Computed values

compound; symmetry; case; functional; remark; result; observed
SnZn₆O₇; Imm2, #44; -; MACE-MPA-0 (machine-learned potential); -; lowest optical phonon at the zone centre (negative if imaginary) 41.57 cm⁻¹; -
Ga2AlP3; I-4m2; -; MACE-MPA-0 (machine-learned potential); -; lowest optical phonon at the zone centre (negative if imaginary) 91.13 cm⁻¹; -
BiSbSe₃; -; sheet; DFT-PBE; -; lowest optical phonon at the zone centre (negative if imaginary) 38.51 cm⁻¹; -
1T-SnSe₂; -; -; PET-OMat-S+D3(BJ) (machine-learned potential); -; lowest optical phonon at the zone centre (negative if imaginary) 118.5 cm⁻¹; -
Hg4SSe3; Cm; -; DFT (LDA); -; lowest optical phonon at the zone centre (negative if imaginary) 19.10 cm⁻¹; -
Na₂MgSe₂; Ibam, #72; uniaxial strain ∥ [001]: -2.4%; DFT-PBEsol; -; "lowest optical phonon at the zone centre (negative if imaginary) 60.33 cm⁻¹; mean electronic relative permittivity 4.444; long-wavelength refractive index (mean over directions) 2.108"; -
SrCl₂; Pnnm, #58; with the lattice vectors of CaCl₂; DFT (r2SCAN); -; lowest optical phonon at the zone centre (negative if imaginary) -25.08 cm⁻¹; -
trigonal Te; -; uniaxial strain ∥ [1-100]: -1.6%; revPBE; doubtful: the differences between the cells may be largely numerical noise or rounding; lowest optical phonon at the zone centre (negative if imaginary) 80.29 cm⁻¹; -
calcite-type InBO₃; -; (0001) plane strained biaxially by -1%; DFT-PBEsol; -; "lowest optical phonon at the zone centre (negative if imaginary) 144.1 cm⁻¹; mean electronic relative permittivity 3.663; long-wavelength refractive index (mean over directions) 1.914; birefringence (extraordinary less ordinary index) -0.119"; unstrained InBO3 (R-3c): refractive index 1.8488 (in the basal plane, minimum-deviation prism)
BaSrGa₁₀; P6/mmm, #191; -; PET-OMAD-S (machine-learned potential); -; lowest optical phonon at the zone centre (negative if imaginary) 38.91 cm⁻¹; -
Zn₂SeTe; Pmn2₁, #31; -; PBEsol+D3; -; lowest optical phonon at the zone centre (negative if imaginary) 26.30 cm⁻¹; -
MoPdGe₂; P2₁, #4; -; PET-OMat-S (machine-learned potential); -; lowest optical phonon at the zone centre (negative if imaginary) 87.63 cm⁻¹; -
TaRuCoTi; P4mm; -; PET-OMat-S (machine-learned potential); -; lowest optical phonon at the zone centre (negative if imaginary) 125.6 cm⁻¹; -
WMoO6; P21; +0.8% biaxial strain in the (001) plane; DFT-PBEsol; -; lowest optical phonon at the zone centre (negative if imaginary) 16.29 cm⁻¹; -
InSc₂N₃; Immm, #71; -; PET-OMat-S (machine-learned potential); -; lowest optical phonon at the zone centre (negative if imaginary) 137.4 cm⁻¹; -
In₂GaSb₂As; Imm2, #44; -; PBE+D3(BJ); -; lowest optical phonon at the zone centre (negative if imaginary) 35.49 cm⁻¹; -
marcasite-type RuP₂; -; uniaxial strain ∥ [100]: +3%; DFT (LDA); -; lowest optical phonon at the zone centre (negative if imaginary) 188.6 cm⁻¹; -
Zn₂AsI; R3m, #160; -; DFT (LDA); -; lowest optical phonon at the zone centre (negative if imaginary) 34.20 cm⁻¹; -
YInN2; R-3m; -; DFT-PBE; -; "lowest optical phonon at the zone centre (negative if imaginary) 101.8 cm⁻¹; mean electronic relative permittivity 8.952; long-wavelength refractive index (mean over directions) 2.992"; -
Al₃As₂Sb; P3m1, #156; -; revPBE+D3(BJ); -; lowest optical phonon at the zone centre (negative if imaginary) 51.08 cm⁻¹; -
pyrite-type MgTe₂; -; (111) plane strained biaxially by +1.5%; PET-OMat-S+D3(BJ) (machine-learned potential); -; lowest optical phonon at the zone centre (negative if imaginary) 56.50 cm⁻¹; -
In₃Ag₅Se₄; Cm, #8; -; MACE-MPA-0 (machine-learned potential); -; lowest optical phonon at the zone centre (negative if imaginary) -25.51 cm⁻¹; -
marcasite FeS₂; Pnnm, #58; uniaxial strain ∥ [001]: +0.8%; PET-MAD-S 1.6+D3(BJ) (machine-learned potential); -; lowest optical phonon at the zone centre (negative if imaginary) 200.5 cm⁻¹; -
wurtzite GaP; P6₃mc, #186; (0001) plane strained biaxially by -1.5%; DFT-PBEsol; -; "lowest optical phonon at the zone centre (negative if imaginary) 73.88 cm⁻¹; mean electronic relative permittivity 10.29; long-wavelength refractive index (mean over directions) 3.209; birefringence (extraordinary less ordinary index) 0.113"; "unstrained GaP (zinc blende, F-43m): refractive index 3.452 (at 545 nm); unstrained GaP (zincblende, F-43m): electronic permittivity 9 (298 K)"